formula & symmetry & case & functional & remark & result & measured \\
\hline
GaAlSb2 & Pmm2 & - & HSE06 & - & calculated smallest direct gap 1.361 eV & - \\
Pt4Hg & R-3m & - & LDA & - & E$_{f}$ 0.0 eV atom⁻¹ & - \\
Pd$_{2}$Ni & I4/mmm & uniaxially strained by +3% along [001] & SevenNet-l3i5 (machine-learned potential) & doubtful: it relaxed to a cell whose proportions differ from the given one's by over 8% & strain energy per atom 2.748 meV per atom; uniaxial stress σ (positive in tension) 2.087 GPa & - \\
Ti$_{3}$BC$_{3}$ & P4/mmm & at the lattice parameters of Sc$_{3}$BC$_{3}$ & PBEsol & - & basal-plane resistivity due to electron-phonon scattering at room temperature 44.62 micro-ohm cm; 300 K lattice-scattering resistivity along c 140.4 micro-ohm cm; electron-phonon coupling parameter 0.503; mean free path l$_{e}$ of conduction electrons at room temperature 5.129 nm & - \\
SrAlSi & P4/nmm & - & PBEsol & - & volume per atom 23 Å³/atom & - \\
Rb$_{2}$LiLuF$_{6}$ & Fm$\bar{3}$m & - & PBEsol & - & volume per atom 15 Å³/atom & - \\
CaLaPdZn$_{2}$ & C2 & - & r2SCAN & - & D(E) averaged from about 0.4 eV below to about 0.4 eV above E$_{F}$ 0.589 states/eV per atom; maximum zone-centre vibrational frequency of the computational cell 226.9 cm^-1; enthalpy of mixing ΔH$_{mix}$ from the Immm end members Ca$_{2}$PdZn$_{2}$ and La$_{2}$PdZn$_{2}$ 13.12 meV per atom & - \\
KMg$_{4}$P$_{3}$ & R$\bar{3}$m & - & HSE06 & - & calculated smallest direct gap 2.151 eV & - \\
SnGe$_{7}$Si$_{4}$ & P1 & +0.8% (001) biaxial strain & MACE-MPA-0 (machine-learned potential) & - & volume per atom 23 Å³/atom & - \\
Y$_{2}$Ni$_{2}$Sn & Immm & - & r2SCAN & without LO-TO splitting & highest Γ-point phonon frequency 203 cm^-1 & - \\
YTaN$_{2}$ & P6$_{3}$/mmc & - & MACE-MPA-0 (machine-learned potential) & - & incompressibility 268 GPa & - \\
Cu3Ir4Pb2 & P-3m1 & - & r2SCAN & - & volume per atom 16 Å³/atom & - \\
HfTi$_{2}$AlB & P4/mmm & - & PET-OMat-S (machine-learned potential) & - & elastic stiffness coefficient c$_{44}$ 71.10 GPa; Hill-averaged Poisson ratio 0.213; longitudinal wave velocity of the polycrystalline aggregate 6.335 km s⁻¹; v$_{t}$ (polycrystal) 3.825 km s⁻¹; elastic-constant Debye temperature T$_{D}$ 492.8 K & - \\
ordered Mg$_{0.5}$Zn$_{0.5}$S & R3m & - & r2SCAN & - & volume per atom 21 Å³/atom & - \\
Ga2AlSbAs2 & C222 & - & optB88-vdW & - & D(E) averaged from about 0.4 eV below to about 0.4 eV above E$_{F}$ 0.355 states/eV per atom & - \\
NaLuPoTe & P3m1 & 3 + 3 superlattice & r2SCAN & - & electron effective mass 0.48 m_e & - \\
Ti$_{3}$Si$_{4}$C$_{7}$ & R3m & +1% (10$\bar{1}$0) biaxial strain & PET-OMat-S (machine-learned potential) & - & strain energy per atom 2.840 meV per atom; ⟨σ$_{∥}$⟩ (tension positive) 3.826 GPa & - \\
ScZrCoZn & P4mm & +4.5% shear deformation between [001] and [100] & HSE06 & - & net spin moment 0.2 Bohr magnetons per atom & - \\
Si$_{2}$Ge$_{3}$C & Imm2 & - & r2SCAN & - & lattice constant a 3.681 Å; b 11.12 Å; c-axis length 5.240 Å; volumetric mass density 4.430 g/cm3; mean NN distance 2.141 Å; shortest Ge–X distance (X in the first shell) 2.000 Å & - \\
Lu2Si2O7 & C2/m & +1.5% biaxial strain in the (100) plane & PBEsol+D3(BJ) & - & volume per atom 13 Å³/atom & unstrained Lu2Si2O7 (C2/m): volume 12.51 Å³/atom (293 K, diffraction) \\
CaMg3Ta2N6 & P1 & - & HLE17 & doubtful & directional harmonic mean hole mass ⟨1/m$_{h}$*⟩⁻¹ 2.789 m_e & - \\
carbon oxysulfide (COS) & R3m & under 1.5 GPa & rVV10 & without LO-TO splitting & highest Γ-point phonon frequency 1959 cm^-1 & COS (R3m): highest zone-centre phonon 2004 cm⁻¹ (film, 65 K, infrared transmission at normal incidence) \\
Zn2Ga3AlO8 & R-3m & -1.5% biaxial strain in the (0001) plane & HSE06 & - & calculated bandgap energy 4.8 eV & - \\
CrN & P-62m & - & SevenNet-0 (machine-learned potential) & without LO-TO splitting & highest Γ-point phonon frequency 588 cm^-1 & CrN (Fm-3m): highest zone-centre phonon 403 cm⁻¹ (film, 300 K, far-infrared ellipsometry) \\
NiSn & P6$_{3}$/mmc & - & PET-OMat-S (machine-learned potential) & without LO-TO splitting & highest Γ-point phonon frequency 250 cm^-1 & - \\
AgPbCl3 & Pm & - & optB86b-vdW & - & volume per atom 31 Å³/atom & - \\
Zn$_{2}$OS & I$\bar{4}$2d & - & MACE-MPA-0 (machine-learned potential) & - & G$_{VRH}$ 33.20 GPa; Young's modulus E in the Hill approximation 88.24 GPa; elastic stiffness coefficient c$_{11}$ 111.6 GPa; elastic stiffness coefficient c$_{12}$ 71.87 GPa; elastic stiffness coefficient c$_{13}$ 74.18 GPa; elastic stiffness coefficient c$_{33}$ 109.4 GPa & - \\
ordered Sn$_{0.375}$Si$_{0.125}$Ge$_{0.5}$ & Cm & - & HSE06 & - & volume per atom 27 Å³/atom & - \\
YCo$_{3}$B$_{2}$ & P6/mmm & - & LDA & - & volume per atom 10 Å³/atom & volume 11.11 Å³/atom (diffraction) \\
ordered Hf$_{0.5}$Ti$_{1.5}$Zn & P$\bar{3}$m1 & - & r2SCAN-L & - & D(E) averaged from about 0.2 eV below to about 0.2 eV above E$_{F}$ 1.021 states/eV per atom; spin polarization P close to the Fermi level -18.34 %; maximum site-projected spin moment 0.922 Bohr magnetons & - \\
CaZn$_{2}$Ga$_{3}$ & P6/mmm & - & optB88-vdW & - & D(E) averaged from about 0.2 eV below to about 0.2 eV above E$_{F}$ 0.372 states/eV per atom & - \\
VTi$_{3}$Si$_{2}$Ge$_{2}$ & Pm & at the lattice parameters of ZrTi$_{3}$Si$_{2}$Ge$_{2}$ & LDA & - & D(E) averaged from about 0.2 eV below to about 0.2 eV above E$_{F}$ 0.694 states/eV per atom & - \\